According to r2SCAN+D3(BJ), HfZr3Se6Te2 (space group P3m1) (-0.75% biaxial strain in the (0001) plane) has a density of states within about 0.4 eV of the Fermi level of 0.189 states/eV per atom, an energy relative to the unstrained cell of 1.124 meV/atom and a mean in-plane stress, positive in tension of -0.932 GPa.
At the rVV10 level, La2AsBr2 (space group C2/m) shows a density of states within about 0.4 eV of the Fermi level of 0.379 states/eV per atom and a highest zone-centre vibration of the computed cell of 184.2 cm⁻¹.
At the r2SCAN level, triclinic ordered TaSb₁.₅As₀.₅ (space group P1) shows a density of states within about 0.4 eV of the Fermi level of 0.159 states/eV per atom and an energy of mixing from TaAs2 and TaSb2 in the C2/m structure of 12.61 meV/atom.
According to r2SCAN+SOC, L10 PdMn has a density of states within about 0.4 eV of the Fermi level of 0.412 states/eV per atom, a largest spin moment on one atom of 4.169 μB and a largest orbital moment on one atom, in size of 0.005 μB. Measurements on PdMn (CuAuI type, P4/mmm) find an ordered moment of 4.4 μB (for Mn, 298 K, neutron diffraction).
At the PBEsol level, In4Al2N5As (space group P3m1) shows a density of states within about 0.4 eV of the Fermi level of 0.063 states/eV per atom.
At the vdW-DF-cx level, rhombohedral Ga₂Al₅As₅Bi₂ (space group R3m) shows a density of states within about 0.4 eV of the Fermi level of 0.088 states/eV per atom.
According to LDA+U, Rb2FeRuO6 (space group R3m) has a density of states within about 0.4 eV of the Fermi level of 0.408 states/eV per atom, a spin polarisation near the Fermi level of 41.34 % and a largest spin moment on one atom of 3.562 μB.
At the PBEsol level, tetragonal BiAu₃Se₄ (space group I4̄2m) shows a density of states within about 0.4 eV of the Fermi level of 0.560 states/eV per atom, a shear modulus (Hill average) of 8.91 GPa, a Young's modulus (Hill average) of 25.58 GPa, an elastic constant C11 of 73.24 GPa, an elastic constant C12 of 64.81 GPa and an elastic constant C13 of 62.95 GPa.
At the LDA level, rhombohedral ordered Zr₀.₇₅Ti₀.₂₅Se₂ (space group R3̄m) (remark: doubtful) shows a density of states within about 0.4 eV of the Fermi level of 0.201 states/eV per atom.
According to WC, trigonal Ti₂HfC₃ (space group P3̄m1) has a density of states within about 0.4 eV of the Fermi level of 0.142 states/eV per atom.
According to r2SCAN, orthorhombic Ga₃Nb₃Ti₃ZrHf₂ (space group Cmm2) has a density of states within about 0.4 eV of the Fermi level of 1.012 states/eV per atom, a highest zone-centre vibration of the computed cell of 243.4 cm⁻¹ and an energy of mixing from HfTiNbGa and ZrTiNbGa in the P4mm structure of 0.268 meV/atom.
According to HSE06, trigonal Ti₅S₂Se₆Te₂ (space group P3m1) (ε_biax = +2% in the (0001) plane) has a density of states within about 0.4 eV of the Fermi level of 0.268 states/eV per atom.
According to r2SCAN+rVV10, tetragonal MnMgGe (space group P4/nmm) has a density of states within about 0.4 eV of the Fermi level of 0.487 states/eV per atom, a spin polarisation near the Fermi level of -15.37 % and a largest spin moment on one atom of 3.607 μB. Experimentally, MnMgGe (P4/nmm) has an ordered moment of 2.9 μB (powder, for Mn, 2 K, neutron diffraction).
According to r2SCAN+SOC, TaTiMo10 (space group P-1) has a density of states within about 0.4 eV of the Fermi level of 0.510 states/eV per atom and an energy of mixing from TiMo5 and TaMo5 in the C2/m structure of -1.922 meV/atom.
According to PBEsol, NiAl3 (space group P-1) has a density of states within about 0.4 eV of the Fermi level of 0.460 states/eV per atom.
At the TPSS level, tetragonal CGe₂Pb₅ (space group I4̄2m) shows a density of states within about 0.4 eV of the Fermi level of 0.274 states/eV per atom.
According to HISS, HfCoPt2 (space group P4/mmm) has a density of states within about 0.4 eV of the Fermi level of 0.216 states/eV per atom, a spin polarisation near the Fermi level of 0.11 % and a largest spin moment on one atom of 1.819 μB.
According to PBEsol, tetragonal AlTiRu (space group I4mm) (remark: doubtful: it relaxed to a cell whose proportions differ from the given one's by over 8%) has a density of states within about 0.4 eV of the Fermi level of 0.824 states/eV per atom, a spin polarisation near the Fermi level of 2.42 %, a highest zone-centre vibration of the computed cell of 386.6 cm⁻¹, a largest spin moment on one atom of 0.390 μB and an energy of mixing from RuAl2 and RuTi2 in the I4/mmm structure of 2.855 meV/atom.
At the rVV10 level, trigonal ordered PdSe₀.₇₅S₁.₂₅ (space group P3m1) shows a density of states within about 0.4 eV of the Fermi level of 0.387 states/eV per atom, a shear modulus (Hill average) of 28.10 GPa, a Young's modulus (Hill average) of 73.12 GPa, a highest zone-centre vibration of the computed cell of 291.4 cm⁻¹, an energy of mixing from PdSe2 and PdS2 in the P-3m1 structure of 3.124 meV/atom and a Poisson's ratio (Hill average) of 0.301.
At the HSE06+D3(BJ) level, rhombohedral ordered Ta₀.₇₅Nb₀.₂₅Se₂ (space group R3̄m) shows a density of states within about 0.4 eV of the Fermi level of 0.396 states/eV per atom.
At the PBEsol+U level, tetragonal AlCd₂AgO₄ (space group I4̄2m) shows a density of states within about 0.4 eV of the Fermi level of 0.228 states/eV per atom.
At the vdW-DF-C09 level, trigonal Al₈YCa₃ (space group P3m1) shows a density of states within about 0.4 eV of the Fermi level of 0.526 states/eV per atom.
According to r2SCAN, VTa2Nb2 (space group P-1) has a density of states within about 0.4 eV of the Fermi level of 1.363 states/eV per atom.
According to SG4, Zr6Ta3Ir2Rh (space group Cmmm) (+1.5% biaxial strain in the (100) plane) has a density of states within about 0.4 eV of the Fermi level of 0.894 states/eV per atom, an energy relative to the unstrained cell of 5.964 meV/atom and a mean in-plane stress, positive in tension of 3.414 GPa.
At the PBEsol level, trigonal Pd₉VTa₂ (space group P3̄m1) shows a density of states within about 0.4 eV of the Fermi level of 0.889 states/eV per atom, a spin polarisation near the Fermi level of 44.50 %, a shear modulus (Hill average) of 93.65 GPa, a Young's modulus (Hill average) of 246.3 GPa, a highest zone-centre vibration of the computed cell of 221.3 cm⁻¹ and a largest spin moment on one atom of 2.274 μB.
At the SCAN+rVV10 level, tetragonal W₃Ta₂HfC₆ (space group P4mm) shows a density of states within about 0.4 eV of the Fermi level of 0.376 states/eV per atom.
At the r2SCAN level, trigonal In₂AuNi (space group P3̄m1) shows a density of states within about 0.4 eV of the Fermi level of 0.429 states/eV per atom.
At the AM05 level, monoclinic Al₃Te₂Se (space group C2/m) shows a density of states within about 0.4 eV of the Fermi level of 0.405 states/eV per atom.
At the r2SCAN-L level, monoclinic Sn₄HgCd₃S₄ (space group Cm) shows a density of states within about 0.4 eV of the Fermi level of 0.210 states/eV per atom.
At the rev-vdW-DF2 level, tetragonal Sc₄YLa₃Sb₄ (space group I4mm) (sheared by +5.4% between the [001] and [100] axes) shows a density of states within about 0.4 eV of the Fermi level of 1.183 states/eV per atom.
According to HSE06, trigonal Zr₂CN (space group P3m1) has a density of states within about 0.4 eV of the Fermi level of 0.201 states/eV per atom.
According to TM, monoclinic Ge₄Te₄SSe₃ (space group Cm) has a density of states within about 0.4 eV of the Fermi level of 0.411 states/eV per atom.